Calculated properties

With DFT-LDA, we obtain for beta-gallium selenide (space group P6_3/mmc, no. 194) (at 1 gigapascals) (remark: without LO-TO splitting) a highest phonon wavenumber at q = 0 (without LO–TO splitting) of 322 cm⁻¹. Measurements on GaSe (hexagonal layered (beta), P63/mmc) at ambient pressure find a highest zone-centre phonon of 306.4 cm⁻¹ (single crystal, Raman scattering). Calculations on chalcopyrite AgInSe2 (space group I-42d) (+1% biaxial strain in the (001) plane) with DFT (PBEsol) (remark: without LO-TO splitting) yield a highest phonon wavenumber at q = 0 (without LO–TO splitting) of 203 cm⁻¹. Measurements on unstrained AgInSe2 (I-42d) find a highest zone-centre phonon of 219 cm⁻¹ (single crystal, polarised far-infrared reflectivity at room temperature).